{"formula": "GeSi5C2", "sg": "Pmm2, no. 25", "case": "uniaxially strained by +1.2% along [100]", "xc": "HISS", "remark": "doubtful", "calculated smallest valence-to-conduction band gap at the same k-point [eV]": 0.686}
{"formula": "BeO", "sg": "P42/mnm", "expt.": "BeO (wurtzite, P63mc): band gap = 10.6 eV", "xc": "r2SCAN", "calculated smallest valence-to-conduction band gap at the same k-point [eV]": 8.078}